First-principles data

Experiment gives BaSi2 (Pnma) a formation enthalpy of -140 kJ/mol (powder, Knudsen effusion vapour pressures). According to HSE06, barium disilicide (BaSi2) [P63mc, #186] (remark: doubtful: it includes the strain energy of another functional's geometry) has a formation energy of -0.32 eV per atom.